Task: estimate the PBEsol+D3(BJ) result for rock-salt strontium oxide (biaxially strained by -0.5% in the (111) plane).
Answer: V/N 16 Å³/atom
As measured, unstrained SrO (Fm-3m) has a volume of 17.19 Å³/atom (298 K, diffraction).

Task: estimate the TASK result for NaMgAs (P4/nmm, tetragonal) (biaxially strained by -1% in the (001) plane).
Answer: directionally averaged hole effective mass (harmonic mean) 0.506 m0

Task: estimate the SevenNet-l3i5 (machine-learned potential) result for MgGeN2 (magnesium germanium nitride) (P3m1, trigonal) (biaxially strained by +1.5% in the (0001) plane).
Answer: strain energy per atom 5.130 meV atom⁻¹ and average in-plane stress (tensile positive) 4.314 GPa

Q: What does DFT (PBEsol) give for CaF2 (Fm-3m)?
A: The static k value is 8.
Experiment gives it a static permittivity of 6.7 (fluorite, 293 K).

Task: estimate the DFT (PBEsol) result for TiTaNb2C4 (P4/mmm).
Answer: V/N 11 Å³/atom

Task: estimate the DFT (PBEsol) result for Zr2TaC2N (P-3m1, trigonal).
Answer: ρ(300 K) 18 μΩ-cm

Q: What does GFN1-xTB (tight binding) give for B2NP (Amm2, orthorhombic) ([100] axis strained by -4.5%, remaining dimensions unchanged)?
A: The theoretical Eg (direct) is 0.924 eV.

Q: What does DFT (r2SCAN) give for B11 TiAg (P4/nmm, tetragonal) (biaxially strained by +1.5% in the (001) plane)?
A: The (ρλ)_c is 30.31 10⁻¹⁶ Ω m² and the average in-plane stress (tensile positive) is 2.190 GPa.

Q: What does Stillinger-Weber (force field) give for ZnTe (zinc telluride) (at a pressure of 2 GPa)?
A: The V/N is 27 Å³/atom.
Experiment gives ZnTe (F-43m) at ambient pressure a volume of 28.22 Å³/atom (diffraction).

Q: What does DFT (r2SCAN) give for Ti2Cd (I4/mmm, tetragonal) ((001)-plane biaxial strain: +1.6%, cell clamped out of plane)?
A: The frequency of the lowest Γ-point optical mode (negative values denote imaginary frequencies) is 99.57 cm^-1.

Task: estimate the HSE06@PBE result for alpha-cristobalite silica.
Answer: theoretical VBM–CBM gap 7.4 eV
Measurements on SiO2 (phase not stated) find a band gap of 9.0 eV (300 K).

Task: estimate the revTPSS result for rock-salt NaCl (Fm-3m).
Answer: V/N 23 Å³/atom
Measurements on it find a volume of 22.43 Å³/atom (diffraction).

Q: What does r2SCAN+D3(BJ) give for TaNbCN (P3m1, trigonal)?
A: The mean density of states in a window of roughly ±0.2 eV centred on EF is 0.554 states/eV per atom, the Fermi-surface average of vF is 3.590 10⁵ m/s, the unscreened plasma energy averaged over polarisation directions is 4.375 eV, the ab-plane unscreened plasma frequency is 4.013 eV, the bare c-axis plasma frequency ωp,c is 5.019 eV and the ⟨ρλ⟩ (orientational average) is 11.38 10⁻¹⁶ Ω m².

Q: What does PET-OMAD-S (machine-learned potential) give for 3R-calcium disilicide (R-3m, rhombohedral)?
A: The formation energy per atom is -0.4 eV per atom.
As measured, CaSi2 (C12, R-3m) has a formation enthalpy of -151 kJ/mol (298 K).

Q: What does DFT (PBE) give for HfZrCN (P4/mmm, tetragonal)?
A: The V/N is 12 Å³/atom.

Q: What does DFT (r2SCAN) give for MoRu2Al (Fm-3m, cubic) (remark: doubtful: the average over energy may be far from the value at the Fermi level itself, and can even change the other way)?
A: The mean density of states in a window of roughly ±0.2 eV centred on EF is 1.075 states/eV per atom.